orthorhombic BeZn3Se2Te2 [Pmm2, No. 25]
functional: PET-MAD-S 1.6 (machine-learned potential)
isotropic shear modulus μ (Hill approximation): 31.23 GPa
polycrystalline Young's modulus (Hill): 78.89 GPa
ν_H: 0.263
isotropic aggregate V_P: 4.267 km/s
transverse sound velocity v_t of the polycrystalline aggregate: 2.420 km/s
Debye temperature from elastic wave velocities: 277.5 K

SnGeSSe [P21/m]
functional: WC
calculated minimum direct band gap: 0.901 eV

orthorhombic Rh2NiCuAl4 [Amm2, No. 38], under 10 GPa
functional: PBEsol
volume: 12.2 Å³ per atom

cubic ZrCo3 [Pm-3m, No. 221], in the ZrIr3 lattice
functional: AM05
magnetic moment: 0.68 μ_B/atom

monoclinic NiCu6Al7 [P2/m, No. 10]
functional: MACE-MPA-0 (machine-learned potential)
remark: doubtful: it relaxed to a cell whose proportions differ from the given one's by over 8%
lowest optical phonon frequency at Γ (imaginary shown as negative): 38.89 1/cm

monoclinic Y3ScGa4O12 [Pm, No. 6], in the Y3ScAl4O12 lattice
functional: r2SCAN
isotropic shear modulus μ (Hill approximation): 111.4 GPa
polycrystalline Young's modulus (Hill): 294.8 GPa
ν_H: 0.323
isotropic aggregate V_P: 8.094 km/s
transverse sound velocity v_t of the polycrystalline aggregate: 4.136 km/s

Hf2Zn3Al3 [Pmmm]
functional: PBEsol+SOC
mean density of states in a window of roughly ±0.2 eV centred on E_F: 0.278 states/eV per atom

tetragonal Hf3NbO8 [P-4m2, No. 115], (001)-plane biaxial strain: -2.25%
functional: MS2
remark: doubtful: the average over energy may be far from the value at the Fermi level itself, and can even change the other way
mean density of states in a window of roughly ±0.4 eV centred on E_F: 0.330 states/eV per atom

Ba4Al [I4/m]
functional: PET-OMAD-S (machine-learned potential)
heat of formation: -0.05 eV/atom

C2HCl5 [P21/c]
functional: HSE06+D3
calculated minimum direct band gap: 6.508 eV

orthorhombic WN [Pnma, No. 62]
functional: SG4
volume: 10.0 Å³ per atom
experiment: WN (P-6m2): volume = 10.23 Å³/atom (diffraction)

orthorhombic InVO4 [Cmcm, No. 63]
functional: LDA
calculated minimum direct band gap: 3.133 eV